DFT results

rhombohedral AlTi in R-3m / LDA / volume: 15.9 Å³ per atom
cubic FeLaS3 in Pm-3m / SevenNet-l3i5 (machine-learned potential) / shear modulus (Hill average): 27.46 GPa / Young's modulus (Hill average): 75.80 GPa / elastic constant C11: 167.9 GPa / elastic constant C12: 74.45 GPa / elastic constant C44: 18.95 GPa / Poisson's ratio (Hill average): 0.380
tetragonal Co12WNb3 in P4/mmm / WC / density of states within about 0.4 eV of the Fermi level: 1.007 states/eV per atom
trigonal ordered MoS1.75Se0.25 in P3m1, under biaxial strain of -0.5% in the (0001) plane / GFN1-xTB (tight binding) (remark: doubtful: it relaxed to a cell whose proportions differ from the given one's by over 8%) / mean electron mass: 0.82 electron masses
monoclinic CrTiRb6O7 in Pc / PBE+U / net moment: 0.13 μB per atom
SrCrO2 in P4/mmm / PBE / energy of formation: -2.18 eV per atom
trigonal ordered Ga0.75Al0.25N in P3m1, uniaxial strain ε = -1% along [0001] / HSE06@PBE / calculated band gap: 3.49 eV [experimental value: Ga0.75Al0.25N (alloy): optical gap = 4.2 eV (film, nanostructure, 10 K, approximate absorption edge, waveguide layer in GaN quantum dot heterostructure, photoluminescence excitation)]
tetragonal NiBa3P2O in P4/mmm / LDA / density of states within about 0.2 eV of the Fermi level: 0.611 states/eV per atom / largest spin moment on one atom: 0.002 μB
orthorhombic ordered SnZr0.5Ti0.5O3 in Pmm2, uniaxially strained by +3% along [001], zero transverse strain / LDA / mean electron mass: 0.34 electron masses
rhombohedral TaTiC2 in R-3m, uniaxial strain ε = -0.8% along [1-100] / PBEsol / mean transverse strain: 0.187 %
orthorhombic Ge2N2O in Cmc2_1, under biaxial strain of -1.6% in the (001) plane / PBE / volume: 14.0 Å³ per atom [experimental value: unstrained Ge2N2O (Cmc21): volume = 13.68 Å³/atom (diffraction)]
Ag2SiO3 in Cmcm / PBEsol (remark: doubtful) / static permittivity: 10.3
hexagonal CrNb2N3 in P-6m2, using the Nb2MoN3 cell parameters / PBEsol / mean distance to the nearest neighbour: 2.163 Å / mean distance from the Cr site to its 6 nearest neighbours: 2.118 Å
rhombohedral PbGeSi4N8 in R3m / HSE06@PBE / calculated smallest direct gap: 2.393 eV
tetragonal ordered AlP0.75As0.25 in P-4m2 / PBE / lowest optical phonon at the zone centre (negative if imaginary): 96.28 cm⁻¹ / mean electronic relative permittivity: 8.485 / long-wavelength refractive index (mean over directions): 2.913
rhombohedral CdPbTe2 in R-3m, uniaxial strain ε = -2.4% along [0001] / PET-MAD-S 1.6 (machine-learned potential) / volume: 31.2 Å³ per atom
Li2PbMgP2O8 in P-3, +0.8% uniaxial strain along [11-20] / PBE / calculated smallest direct gap: 4.848 eV
rhombohedral ordered In0.25Ga0.25Al0.5P in R3m, uniaxial strain ε = +0.75% along [0001] / LDA / hole mass (harmonic mean over directions): 0.331 m_e
trigonal AlCoLiF6 in P-31c / r2SCAN / net moment: 0.00 μB per atom
Ni5Ga2P in Pbam / PBE / energy of formation: -0.39 eV per atom
monoclinic NbHfO4 in P2_1/c / LDA (remark: doubtful) / density of states within about 0.4 eV of the Fermi level: 0.499 states/eV per atom
L1₀-ordered AgAu, uniaxial strain ε = +1.5% along [100] / LDA / density of states within about 0.2 eV of the Fermi level: 0.291 states/eV per atom / mean Fermi velocity: 12.21 10⁵ m/s
Cd2WC2 in Imm2 / MACE-MPA-0 (machine-learned potential) (remark: doubtful: it relaxed to a cell whose proportions differ from the given one's by over 8%) / volume: 18.5 Å³ per atom
tetragonal ZnMn3F8 in P-42m, uniaxial strain ε = +2.4% along [001] / PBEsol / net moment: 0.42 μB per atom
tetragonal SnCdSe2 in P4/nmm / rev-vdW-DF2 / density of states within about 0.2 eV of the Fermi level: 0.263 states/eV per atom
W4SeTe7 in Pm, +1.5% biaxial strain in the (001) plane / r²SCAN+D3(BJ) / density of states within about 0.4 eV of the Fermi level: 0.248 states/eV per atom / energy relative to the unstrained cell: 6.189 meV/atom / mean in-plane stress, positive in tension: 2.467 GPa
monoclinic ordered CdSnS1.5Se0.5 in Cm, pressure: 2 GPa / optB88-vdW (remark: doubtful: so small a gap may close between the k-points) / calculated band gap: 0.07 eV
Ba3RhSbO7 in I4mm / MACE-MPA-0 (machine-learned potential) / lowest optical phonon at the zone centre (negative if imaginary): 62.23 cm⁻¹
tetragonal ordered BaHf0.5Zr0.5O3 in P4/mmm, pressure: 1.5 GPa / PBEsol / lattice constant a: 4.152 Å / lattice constant c: 8.306 Å / density: 7.427 g/cm³ / mean distance to the nearest neighbour: 2.243 Å / shortest distance from Hf to its first shell of neighbours: 2.062 Å / longest distance from Hf to its first shell of neighbours: 2.076 Å
VNbO4 in Cmmm, on the lattice of TaNbO4 / PBEsol / mean distance to the nearest neighbour: 2.001 Å / mean distance from the V site to its 6 nearest neighbours: 2.016 Å
cubic Zn3V in Pm-3m / PBE (remark: without LO-TO splitting) / top optical phonon: 260 cm⁻¹
monoclinic TaScAs2Cl2 in P2/m / PBE+D3(BJ) / lattice constant a: 6.318 Å / lattice constant b: 3.071 Å / lattice constant c: 6.410 Å / density: 6.050 g/cm³ / mean distance to the nearest neighbour: 2.559 Å / β of the conventional cell: 99.69 °